Within PET-OMat-S (machine-learned potential), RuAsTe (space group P21) is found to have a shear modulus (Hill average) of 75.99 GPa, a Young's modulus (Hill average) of 188.3 GPa, a Poisson's ratio (Hill average) of 0.239, a longitudinal speed of sound in a polycrystal of 5.162 km/s, a transverse speed of sound in a polycrystal of 3.024 km/s and an elastic Debye temperature of 366.4 K.

Ta3NbFe4Co4Ga4 (space group P-43m) was studied in MVS, where its magnetic moment equals 0.38 μB per atom.

Ti4S5Te3 (space group Pm) was studied in MS-PBEl, where its density of states within about 0.4 eV of the Fermi level equals 0.346 states/eV per atom.

Within PET-OMat-S (machine-learned potential), Rb4NaInLi2Te4 (space group I-42m) is found to have a lowest optical phonon at the zone centre (negative if imaginary) of 27.68 cm⁻¹.

Within SOGGA, MnPt3O6 (space group Cmmm) (remark: not the ground state) is found to have a volume of 11.2 Å³ per atom.

Within r2SCAN, CoMnO2F2 (space group Cmmm) (on the lattice of CrMnO2F2) is found to have a calculated band gap of 0.00 eV.

germanium antimonide (space group R3m) was studied in r2SCAN+rVV10, where its density equals 5.518 g/cm³, its mean distance to the nearest neighbour equals 2.553 Å, its lattice constant a equals 4.077 Å, its lattice constant c equals 24.39 Å and its mean distance from the Ge site to its 4 nearest neighbours equals 2.604 Å.

C6H8Br2N2Ni (space group P2/c) was studied in LDA, where its electron effective mass equals 1.94 electron masses.

FeRh7 (space group I4/mmm) was studied in PBEsol, where its elastic constant C13 equals 193.2 GPa, its elastic constant C33 equals 422.0 GPa, its elastic constant C44 equals 194.3 GPa, its largest spin moment on one atom equals 2.803 μB, its Poisson's ratio (Hill average) equals 0.259 and its longitudinal speed of sound in a polycrystal equals 6.288 km/s.

Within BEEF-vdW, bcc hafnium is found to have a volume of 22.3 Å³ per atom. Experiment gives Hf (P63/mmc) a volume of 22.35 Å³/atom (diffraction).

Within HSE06+D3(BJ), C3H3N7S3 (space group P-1) (remark: doubtful) is found to have a hole mass (harmonic mean over directions) of 5.632 m_e.

Within rev-vdW-DF2, PtGe6Se3Te4 (space group R3m) is found to have a formation energy of -0.12 eV per atom.

Within r2SCAN, RbZnAuTe2 (space group Cmme) is found to have a volume of 33.7 Å³ per atom.

PtPd2Al (space group Fmmm) was studied in MACE-MPA-0 (machine-learned potential), where its volume equals 15.1 Å³ per atom.

LiScZrCoCu2Al3 (space group Pm) was studied in BEEF-vdW, where its volume equals 16.0 Å³ per atom.

Within B3PW91, Ca2Si3O8 (space group C2/m) (+1% biaxial strain in the (001) plane, other dimensions held) is found to have a calculated smallest direct gap of 6.802 eV and a median energy of the optical transitions of 14.72 eV.

Within WC, InGa2Al3P6 (space group P3m1) is found to have a volume of 21.3 Å³ per atom.

Fe5RuPd4 (space group Cmmm) (biaxially strained by -1% in the (100) plane) was studied in PBEsol, where its longest distance from Fe to its first shell of neighbours equals 2.706 Å and its strain normal to the (100) plane equals 1.213 %.

Pb2AlNbO6 (space group Fm-3m) (in the Ba2AlNbO6 lattice) was studied in vdW-DF2, where its shear modulus (Hill average) equals 65.95 GPa, its Young's modulus (Hill average) equals 168.8 GPa, its elastic constant C11 equals 177.4 GPa, its elastic constant C12 equals 102.9 GPa and its elastic constant C44 equals 96.63 GPa.

MgMnSi (space group P4/nmm) was studied in OFR2 (remark: doubtful: it includes the strain energy of another functional's geometry), where its formation energy equals -0.29 eV per atom.

Within PBEsol, BaAg2MnSe4 (space group I222) (in the BaAg2MnS4 lattice) is found to have a density of states within about 0.2 eV of the Fermi level of 0.305 states/eV per atom, a spin polarisation near the Fermi level of 67.68 % and a largest spin moment on one atom of 2.996 μB.

Within r2SCAN+D3(BJ), CH3F2NOS (space group P-1) (under 0.5 GPa) (remark: doubtful) is found to have a hole mass (harmonic mean over directions) of 5.975 m_e.

BaW7O9 (space group P4/mmm) was studied in optB88-vdW, where its density of states within about 0.4 eV of the Fermi level equals 0.569 states/eV per atom.

Within optB86b-vdW, PuAl2 (space group Cmmm) is found to have a magnetic moment of 0.00 μB per atom.

AgAl2Te4 (space group P-42m) was studied in rMS-RPBEl, where its formation energy equals -0.33 eV per atom.

Within r2SCAN, magnesium tantalate (space group P42/mnm) (uniaxial strain ∥ [110]: +1.5%) is found to have a calculated smallest direct gap of 3.382 eV. Measurements on MgTa2O6 (P42/mnm) find an optical gap of 4.28 eV (at an unstated temperature, from the absorption edge in transmission, on a single crystal).

C4Cl6 (space group C2/m) (under 3 GPa) was studied in HSE06+D3, where its lattice constant a equals 7.669 Å, its lattice constant b equals 9.264 Å, its lattice constant c equals 5.640 Å, its density equals 2.230 g/cm³, its mean distance to the nearest neighbour equals 1.585 Å and its shortest distance from Cl to its first shell of neighbours equals 1.756 Å.

NaCaP (space group F-43m) was studied in N12, where its lowest optical phonon at the zone centre (negative if imaginary) equals 185.4 cm⁻¹, its mean electronic relative permittivity equals 6.027, its onset of strong absorption (10 per μm) equals 2.191 eV, its reflectance at 589 nm equals 28.90 %, its refractive index at 589 nm equals 3.285 and its extinction coefficient at 589 nm equals 0.349.

Within PBEsol, BaCaAl4O8 (space group Pm) (biaxially strained by -1.5% in the (100) plane) is found to have a median energy of the optical transitions of 11.20 eV, an energy relative to the unstrained cell of 4.816 meV/atom and a mean in-plane stress, positive in tension of -4.423 GPa.

Within r2SCAN, Fe3Co (space group Immm) (biaxially strained by +1.5% in the (010) plane) is found to have a magnetic moment of 2.49 μB per atom. As measured, unstrained Fe3Co (phase not stated) has a saturation moment per atom of 2.5 μB (approximate peak value of Fe-Co alloys near this composition).

Mo (space group Im-3m) (-2.4% uniaxial strain along [001]) was studied in HSE06, where its density of states within about 0.2 eV of the Fermi level equals 0.430 states/eV per atom and its mean Fermi velocity equals 10.18 10⁵ m/s.

HfNb2In (space group P4/mmm) was studied in OFR2 (remark: doubtful), where its mean Fermi velocity equals 2.716 10⁵ m/s.